DFT results

Gd₂SiO₅ in P2₁/c, #14 by r²SCAN → computed largest spacing between adjacent energy levels near the Fermi level 4.630 eV, computed HOMO-LUMO energy gap ΔEHL 4.630 eV [measured: band gap = 5.95 eV]
CuPN₂ in I-42d, #122, Sb_P, 1 out of 10 by HSE06 → computed largest spacing between adjacent energy levels near the Fermi level 2.911 eV, computed HOMO-LUMO energy gap ΔEHL 2.911 eV
BiMgBaF in P4/nmm, #129, Ag_Mg, 1 out of 8 by DD-r²SCANH → computed largest spacing between adjacent energy levels near the Fermi level 1.366 eV, highest spin magnetic moment among all atomic sites 0.099 μB [measured: undoped BiMgBaF (LaOAgS-type (1111) tetragonal, P4/nmm): band gap = 0.9 eV (powder, diffuse reflectance)]
TaZrN₃ in Pnma, #62 by HSE06 → computed largest spacing between adjacent energy levels near the Fermi level 0.493 eV, computed HOMO-LUMO energy gap ΔEHL 0.493 eV
SrCsF₃ in Pm-3m, #221, K_Sr, 1 out of 8 by SCAN+rVV10 → computed largest spacing between adjacent energy levels near the Fermi level 6.928 eV, computed HOMO-LUMO energy gap ΔEHL 0.000 eV
Ag8SeTe3 in P1, neutral Ag vacancy (next to 3 Ag, 1 Se and 3 Te), 24-atom cell by r²SCAN → computed largest spacing between adjacent energy levels near the Fermi level 0.244 eV, computed HOMO-LUMO energy gap ΔEHL 0.000 eV
FeSi2 in Cmce, Zn substituting for Si (site 1 of 2), 1 in 16 by r²SCAN → computed largest spacing between adjacent energy levels near the Fermi level 0.231 eV, computed HOMO-LUMO energy gap ΔEHL 0.000 eV [measured: undoped FeSi2 (Cmce): band gap = 0.87 eV (direct, optical absorption)]
Zn2SnSiAs4 in I-4 by LDA → computed largest spacing between adjacent energy levels near the Fermi level 0.453 eV, computed HOMO-LUMO energy gap ΔEHL 0.453 eV
Cu₅LaBa₂S₆ in C2/m, #12, neutral Vac_S (3-fold site), supercell size: 42 atoms by DD-r²SCANH+SOC → computed largest spacing between adjacent energy levels near the Fermi level 1.735 eV, computed HOMO-LUMO energy gap ΔEHL 1.735 eV
Si₂CN₄ in Pc, #7 by HSE06 → computed largest spacing between adjacent energy levels near the Fermi level 5.783 eV, computed HOMO-LUMO energy gap ΔEHL 5.783 eV
t-HfO₂, Fe_Hf, 25% Fe-doped by HSE06 → computed largest spacing between adjacent energy levels near the Fermi level 1.824 eV, computed HOMO-LUMO energy gap ΔEHL 1.824 eV, net spin magnetic moment per cell 4 μB, highest spin magnetic moment among all atomic sites 3.365 μB [measured: undoped HfO2 (monoclinic, P21/c): band gap = 6.0 eV (approximate)]
Al₂GaInSb₄ in I-4, #82 by BEEF-vdW → computed largest spacing between adjacent energy levels near the Fermi level 0.591 eV, computed HOMO-LUMO energy gap ΔEHL 0.591 eV
InCuCl₄ in I-4, #82 by DD-RSH-CAM → computed largest spacing between adjacent energy levels near the Fermi level 4.918 eV, computed HOMO-LUMO energy gap ΔEHL 4.918 eV
Zr3SiO8 in I-42m, neutral Zr vacancy (8-fold site), 24-atom cell by M11 (remark: doubtful: the moment doesn't fit the electron count, so bands are partly filled on this k-mesh) → computed largest spacing between adjacent energy levels near the Fermi level 4.547 eV, computed HOMO-LUMO energy gap ΔEHL 0.000 eV, net spin magnetic moment per cell 2.75 μB, highest spin magnetic moment among all atomic sites 0.434 μB
W₂La₂O₉ in P-1, #2, Y_W (6-fold site), 1 out of 4 by HSE06 → computed largest spacing between adjacent energy levels near the Fermi level 2.415 eV, computed HOMO-LUMO energy gap ΔEHL 2.415 eV, net spin magnetic moment per cell 3 μB, highest spin magnetic moment among all atomic sites 0.807 μB
GaHg₂AgS₄ in I-42m, #121, Cu_Ag, 1 out of 4 by revM06 → computed largest spacing between adjacent energy levels near the Fermi level 2.654 eV, computed HOMO-LUMO energy gap ΔEHL 2.654 eV